First-principles data

Experimentally, AsNb (I41md) has a band gap of 0 eV (a metal, no gap). vdW-DF-cx predicts that AsNb (P-6m2) has a calculated electronic band gap of 0.00 eV. HISS+SOC gives GeSb2Se4 (R-3m) (P = 1.5 GPa) a calculated electronic band gap of 0.24 eV. DFT-HSE06 predicts that Pb2SSe2Zn (P3m1) has a calculated electronic band gap of 1.15 eV. DFT-HSE06 predicts that BiSbSnSr2 (P21/m) (remark: doubtful: so small a gap may close between the k-points) has a calculated electronic band gap of 0.05 eV. DFT-HSE06 predicts that CdMg2Se4Zn (P-42m) has a calculated electronic band gap of 2.65 eV. DFT-r2SCAN predicts that Cs2PdH6 (Fm-3m) has a calculated electronic band gap of 3.75 eV. optB88-vdW gives Ga3AlAs2Sb2 (P3m1) (-2% biaxial strain in the (11-20) plane) a calculated electronic band gap of 0.00 eV. DFT-HSE06 gives NaPRb2 (P63/mmc) (ε_biax = +1.5% in the (0001) plane, all other strains zero) a calculated electronic band gap of 0.76 eV.